Simulation summary

As measured, BiSI (Pnma) has an electron affinity of 4.3 eV (film, nanostructure, UPS ionisation energy minus optical gap). According to DFT (PBEsol), a (010)-oriented surface of demicheleite-(I) (BiSI) in No. 62 (8.3 Å thick layer) has an electron affinity χ of 4.12 eV.
At the DFT-LDA level, the (11-20) GaAlNAs surface in No. 156 (7.0 Å thick layer) shows an electron affinity χ of 4.04 eV.
According to DFT (PBE), the (001) La2SO6 surface in No. 15 (16.1 Å thick layer) has an electron affinity χ of 1.09 eV.
At the HSE03 level, the (11-20) LaAuO2 surface in No. 166 (3.9 Å thick layer) shows an electron affinity χ of 1.72 eV.
Measurements on HfO2 (phase not stated) find an electron affinity of 2.7 eV. According to revPBE, the (100) surface of HfO2 in P42/nmc (7.1 Å film) has an electron affinity χ of 1.72 eV.
According to DFT-LDA, the (110) YSc3InN5 surface in No. 107 (4.6 Å thick layer) has an electron affinity χ of 2.79 eV.
At the DFT (PBE) level, a 2D slab of ZnGeCl6 shows an electron affinity χ of 5.22 eV.
According to DFT (PBEsol), the (11-20) Hg2SSe surface in No. 156 (10.6 Å thick layer) has an electron affinity χ of 4.92 eV.
When GaAs (F-43m) is measured, the electron affinity is 4.07 eV (p-type). According to DFT (r2SCAN), the (11-20) wurtzite GaAs surface (6.1 Å thick layer) has an electron affinity χ of 4.43 eV.
According to HSEsol, a sheet of BiSbSeTe2 in P21/m (2 layers) has an electron affinity χ of 4.57 eV.
According to DFT-LDA, the (010) surface of Ga3As2Sb in Imm2 (18.8 Å film) has an electron affinity χ of 4.43 eV.
As measured, GeSe (Pnma) has an electron affinity of 4.27 eV (ionisation energy less the band gap). At the DFT (PBE) level, a 2D slab of rhombohedral GeSe (1 monolayer) (remark: doubtful) shows an electron affinity χ of 3.32 eV.
At the DFT (r2SCAN) level, the (10-10) LiCaP surface in No. 189 (6.0 Å thick layer) shows an electron affinity χ of 2.10 eV.
According to PBE+D3(BJ), the (11-20) wurtzite BP surface in No. 186 (9.5 Å thick layer) has an electron affinity χ of 4.32 eV.
At the DFT (PBE) level, a (11-20) slab of MgZnSe2 (approx. thickness: 8 Å, orientation: {110} (parent cubic basis), substitution: Te for outermost Se) shows an electron affinity χ of 3.54 eV.
Experimentally, KCl (Fm-3m) has an electron affinity of 0.413 eV. At the DFT (PBEsol) level, the (001) surface of rock-salt KCl in Fm-3m (6.2 Å film) shows an electron affinity χ of 1.24 eV.